Calculated properties

At the GGA-PBEsol level, NbScO4 [#65] shows a bulk modulus of 199 GPa.

At the GGA-PBE level, CuPt-type In0.5Ga0.5As (+3% biaxial strain in the (0001) plane) (remark: without LO-TO splitting) shows a highest Γ-point phonon frequency of 237 cm⁻¹.

According to PET-OMat-S (machine-learned potential), GaS [#194] (remark: doubtful: it includes the strain energy of another functional's geometry) has a ΔE (vs. R-3m phase) of 335.8 meV atom⁻¹.

According to GGA-PBEsol, Si7C [#215] has a volume per atom of 17.2 Å³/atom.

In experiments on Ta (Im-3m), the volume is 18.06 Å³/atom (diffraction). According to r²SCAN, Ta [Im-3m] has a volume per atom of 18.2 Å³/atom.

According to r²SCAN, VLiNBr [#187] has a total magnetic moment per atom of 0.25 μB/atom.

According to r²SCAN, ordered Ga0.25Al0.75N [#25] (remark: without LO-TO splitting) has a highest Γ-point phonon frequency of 766 cm⁻¹.

According to GGA-PBEsol, ordered PdGe0.25Si0.75 [#146] has an electronic DOS in a window of about ±0.2 eV centered on the Fermi energy of 0.304 states/eV per atom.

At the GLLB-SC level, SnPbSSe [#6] (-3% biaxial strain in the (001) plane) shows a hole eff. mass (directional harmonic avg.) of 0.545 m₀.

According to PBE+D3(BJ), ordered ZrS0.5Se1.5 [#156] has a density of 5.271 g/cm^3, an average nearest-neighbor distance of 2.642 Å, a length of lattice vector a of 3.711 Å, a unit-cell edge length c of 11.92 Å and a mean Zr-site bond distance (CN = 6) of 2.654 Å.

According to SCAN, ZrSi5C3Ge3 [#156] (remark: doubtful) has an electronic DOS in a window of about ±0.4 eV centered on the Fermi energy of 0.335 states/eV per atom.

According to PBE+D3, MgCuPI [P4/mmm] has an E_f of -0.09 eV per atom.